Computed values

tetragonal Ga2Te5 (I4/m), Cd_Te (4-fold site), 1 of 20 replaced by DFT (r2SCAN) => calculated maximum bandgap in the neighbourhood of the Fermi energy 1.217 eV, calculated E_LUMO − E_HOMO 1.217 eV [experiment: Ga2Te5 (I4/m): smallest direct gap = 1.36 eV (film, optical absorption corrected for scattering)]
rhombohedral TiRuO3 (R-3) by r²SCAN+D3(BJ)-ATM => calculated maximum bandgap in the neighbourhood of the Fermi energy 0.450 eV, calculated E_LUMO − E_HOMO 0.450 eV
tetragonal TiS2 (I4_1/amd) by hybrid DFT (HSE06) => calculated maximum bandgap in the neighbourhood of the Fermi energy 0.248 eV, calculated E_LUMO − E_HOMO 0.248 eV [experiment: TiS2 (1T, P-3m1): band gap = 0.17 eV]
orthorhombic Mg2NiO4 (Imma), Co_Ni, 1 of 8 replaced by RS-DDH => calculated maximum bandgap in the neighbourhood of the Fermi energy 2.028 eV, calculated E_LUMO − E_HOMO 2.028 eV, total spin moment m_s of the cell 3 μB, largest on-site spin moment 2.421 μB
rhombohedral ordered ZnS0.125Te0.875 (R3m), V_Te (q = 0) (site 5 of 7), calculated in a cell of 48 atoms by hybrid DFT (HSE06) (remark: doubtful: the cells may differ in a second way, such as a distortion that only some of them made, so their differences needn't come from the stated change) => calculated maximum bandgap in the neighbourhood of the Fermi energy 1.396 eV, calculated E_LUMO − E_HOMO 1.396 eV
rhombohedral ordered ZnIn0.5Al1.5O4 (R-3m), Ge_In, 1 of 4 replaced by hybrid DFT (HSE06) => calculated maximum bandgap in the neighbourhood of the Fermi energy 4.304 eV, calculated E_LUMO − E_HOMO 0.000 eV
Li2SrSiO4 (I-42m), neutral O interstitial, 32-atom cell by DD-r²SCANH => calculated maximum bandgap in the neighbourhood of the Fermi energy 8.763 eV, calculated E_LUMO − E_HOMO 8.763 eV
half-Heusler GdNiBi, O_i (q = 0), calculated in a cell of 24 atoms by hybrid DFT (HSE06) => calculated maximum bandgap in the neighbourhood of the Fermi energy 0.273 eV, calculated E_LUMO − E_HOMO 0.273 eV, total spin moment m_s of the cell 56 μB, largest on-site spin moment 7.097 μB
orthorhombic K2AuBi (Cmcm), Ge_Bi, 1 of 8 replaced by hybrid DFT (HSE06) => calculated maximum bandgap in the neighbourhood of the Fermi energy 0.660 eV, calculated E_LUMO − E_HOMO 0.660 eV, total spin moment m_s of the cell 1 μB, largest on-site spin moment 0.224 μB
Ti2GeO6 (P42/mnm) by hybrid DFT (HSE06) => calculated maximum bandgap in the neighbourhood of the Fermi energy 3.016 eV, calculated E_LUMO − E_HOMO 3.016 eV
Pb4Cd3SeTe6 (P-1), Ga substituting for Cd (site 2 of 2), 1 in 6 by hybrid DFT (HSE06) => calculated maximum bandgap in the neighbourhood of the Fermi energy 0.283 eV, calculated E_LUMO − E_HOMO 0.000 eV
trigonal ordered LiTaSe1.5S0.5 (P3m1) by hybrid DFT (HSE06) => calculated maximum bandgap in the neighbourhood of the Fermi energy 1.034 eV, calculated E_LUMO − E_HOMO 1.034 eV